Simulation summary

CuAlS2 (P63/mmc) by PBEsol+D3(BJ) => ε_s 9.9 [experiment: CuAlS2 (I-42d): static permittivity 7]
YVO4 (I41/amd) by r²SCAN => ε_s 11.2 [experiment: static permittivity 11.03 (polycrystal, microwave TE01δ resonator)]
Sr2GaBiO6 (C2/m), on the lattice of Sr2AuBiO6 by GGA-PBEsol (remark: doubtful) => ε_s 18.9
Bi1 K2 S3 Se1 Y1 (No. 6), in the unit cell of YTl2BiSeS3 by r²SCAN => ε_s 23.1
ordered K1.5Li1.5P (No. 166) by GGA-PBEsol => ε_s 16.1
β-silver aluminum oxide, ε_[001] = +1.5%, uniaxial by r²SCAN => ε_s 9.0
Ba3Ti2SnO9 (P-3m1) by GGA-PBEsol (remark: doubtful: two programs disagree under PBEsol) => ε_s 158.9
Cl1 F1 K1 (No. 139) by r²SCAN => ε_s 7.1
ordered Si0.25Ge0.75N (No. 6) by r²SCAN+D3(BJ) => ε_s 9.3
Cd4 In2 S8 Zn1 (No. 119) by GGA-PBEsol (remark: doubtful) => ε_s 10.3
Al1 Na1 S4 Zn2 (No. 121) by GGA-PBEsol => ε_s 8.0
radium sulfide (RaS) (No. 194) by GGA-PBEsol => ε_s 12.2
strontium carbonate (SrCO3) (No. 160), ε_[1-100] = -1%, uniaxial by r²SCAN+D3(BJ)-ATM => ε_s 7.6 [experiment: unstrained SrCO3 (strontianite, Pnma): static permittivity 8.85 (at 167 kHz)]
Be1 Mg1 O4 Zn2 (No. 121) by GGA-PBEsol => ε_s 8.1
ordered NaGa0.5Al0.5O2 (No. 82) by GGA-PBEsol => ε_s 7.0
alpha-copper gallium oxide by GGA-PBEsol => ε_s 10.5